DFT results

According to PET-MAD-S 1.6 (machine-learned potential), CuGe2As3 [Imm2] has a bulk elastic modulus of 66 GPa. According to DFT-HSE06, cubic GaAl3N4 [Pm-3m, no. 221] has a calculated band-gap energy of 3.3 eV. In experiments on Al0.75Ga0.25N (alloy, wurtzite, P63mc), the band gap is 5.25 eV (film, 300 K, deep-UV photoluminescence). At the DFT-PBEsol level, AgGeP [R3m] shows a calculated band-gap energy of 0.4 eV. According to DFT-r2SCAN, orthorhombic AlGaLa [Amm2, no. 38] has a theoretical density of 5.281 g/cm³, an average distance from each atom to its closest neighbor of 2.803 Å, a lattice parameter a of 4.506 Å, a lattice constant b of 4.355 Å, a unit cell dimension c of 7.551 Å and a mean Ga-site bond distance (CN = 4) of 2.731 Å. According to rMS-RPBEl, SnPt2S2Te2Se2 [Cm] (remark: doubtful: it includes the strain energy of another functional's geometry) has an energy of mixing ΔE_mix (reference states: SnPt2S2Se4 and SnPt2S2Te4, both in space group C2/m) of 8.378 meV per atom. At the r2SCAN+rVV10 level, monoclinic Pb3CaTe2Br4 [Pm, no. 6] shows a cell volume per atom of 34 A^3/atom. According to DFT (LDA), monoclinic NiCo3Rh2 [C2/m, no. 12] (uniaxially strained by -1% along [001]) has a magnetic moment per atom of 1.0 μB per atom. According to DFT-PBEsol, orthorhombic Sc2S2Te [Immm, no. 71] ((100)-plane biaxial strain: +3%) (remark: without LO-TO splitting) has a highest Γ-point phonon frequency of 291 cm-1. At the DFT-PBEsol level, monoclinic Cu3Si2 [C2/m, no. 12] (keeping the Cu3Ga2 lattice) shows an average distance from each atom to its closest neighbor of 2.562 Å and a mean Si-site bond distance (CN = 12) of 2.622 Å. According to r2SCAN+D4, rhombohedral Al4CdP4Se [R3m, no. 160] has a calculated E_g (direct) of 2.688 eV. At the PET-OMat-S (machine-learned potential) level, cubic HgMg3Te4 [P-43m, no. 215] (uniaxially strained by +1.5% along [001]) shows a lowest ω_opt(Γ) (< 0 if imaginary) of 30.21 cm-1. At the SevenNet-l3i5 (machine-learned potential) level, tetragonal Ga2Zn2Y [I4/mmm, no. 139] (at 1.5 GPa) (remark: without LO-TO splitting) shows a highest Γ-point phonon frequency of 246 cm-1. According to DFT-PBEsol, tetragonal Y3LaO4F4 [I4mm, no. 107] has a cell volume per atom of 14 A^3/atom. According to HSEsol, tetragonal Nb4Ta3 [I4/mmm, no. 139] ((110)-plane biaxial strain: +0.75%) has a calculated band-gap energy of 0.0 eV. According to DFT-r2SCAN, tetragonal SiS2 ((110)-plane biaxial strain: +0.8%) has a lattice parameter a of 5.547 Å, a unit cell dimension c of 8.764 Å, a theoretical density of 2.271 g/cm³, an average distance from each atom to its closest neighbor of 2.137 Å, a distance from sulfur to the closest atom in its first coordination shell of 2.137 Å and a distance from sulfur to the furthest atom in its first coordination sphere of 2.138 Å. As measured, unstrained SiS2 (I-42d) has a = 5.42, c = 8.718 Å (diffraction). As measured, unstrained SiS2 (Ibam) has a density of 2020 kg/m³ (298 K). At the MACE-MPA-0 (machine-learned potential) level, tetragonal Ga2PdCaGe [I4mm, no. 107] shows a formation energy from the elements of -0.6 eV atom⁻¹. According to DFT-PBEsol, Be2Cd2HgS5 [R3m] has a formation energy from the elements of -0.6 eV atom⁻¹. According to DFT-PBEsol, Ti4CN2 [I-4m2] has a stiffness matrix element C33 of 474.2 GPa, a stiffness matrix element C44 of 127.9 GPa, a Poisson's ratio (Voigt–Reuss–Hill average) of 0.275, a polycrystalline longitudinal elastic wave velocity v_l of 8.971 km s⁻¹, a transverse wave speed c_T in a polycrystalline solid of 4.996 km s⁻¹ and a Debye temperature derived from elastic moduli of 749.9 K. At the PET-OMAD-S (machine-learned potential) level, Ga2AlAsTe3 [Cm] (remark: without LO-TO splitting) shows a highest Γ-point phonon frequency of 356 cm-1. According to DD-RSH-CAM, rhombohedral PtBa2Se [R-3m, no. 166] has a calculated E_g (direct) of 2.260 eV. At the DFT (LDA) level, trigonal SnPb2STe2 [P3m1, no. 156] (at 6 GPa) (remark: without LO-TO splitting) shows a highest Γ-point phonon frequency of 203 cm-1. According to HISS, tetragonal Pd2VLi [P4/mmm, no. 123] has an average DOS within approximately ±0.2 eV of the Fermi level of 0.608 states/eV per atom and a mean magnitude of the group velocity on the Fermi surface of 5.143 10⁵ m/s. According to DFT-r2SCAN, VPd2Zn [P4/mmm] (on the lattice of VNi2Zn) (remark: without LO-TO splitting) has a highest Γ-point phonon frequency of 370 cm-1. According to DFT-r2SCAN, monoclinic NiV [P21/m, no. 11] (uniaxially strained by -1.6% along [010]) has a cell volume per atom of 12 A^3/atom.